Calculated properties

Crystal; Space group; Theory; Remark; Result; experiment
PdSn2; I41/acd, no. 142; r2SCAN+rVV10; -; formation energy per atom -0.4 eV per atom; formation enthalpy = -150 kJ/mol (at 300 K, by direct drop calorimetry)
ZrSnS3; Pnma; HSE; -; computed Eg 1.7 eV; band gap = 1.21 eV (powder, optical measurement)
sphene (CaTiSiO5); C2/c, no. 15; r²SCAN; -; "b-axis lattice constant 8.695 angstrom; c 7.035 angstrom"; -
Cu4O3; I41/amd, no. 141; vdW-DF3-opt2; -; "a 5.854 angstrom; c 9.851 angstrom"; a = 5.837, c = 9.932 Å (paramelaconite)
rocksalt NaH; -; r2SCAN+D4; -; formation energy per atom -0.3 eV per atom; formation enthalpy = -13.7 kcal/mol (rock-salt, 298 K)
C15 HfV2; Fd-3m, no. 227; vdW-DF2; from a calculation that gave no moduli; "C11 133 GPa; C12 137 GPa; C13 137 GPa; C33 133 GPa; C44 0.1 GPa; C66 0.1 GPa"; C11 = 128 GPa (Laves C15, 200 K), C12 = 102 GPa (Laves C15, 200 K), C44 = 17 GPa (200 K, sound velocity)
Nd3Ni13B2; P6/mmm, no. 191; vdW-DF-cx; -; "sound velocity, longitudinal 5.53 km/s; vT 2.96 km/s; Debye temperature θD 420 K"; Debye temperature = 285.9 K (calorimetric)
MnP-type NiSi; Pnma; r2SCAN+rVV10; -; cohesive energy 5.35 eV per atom; -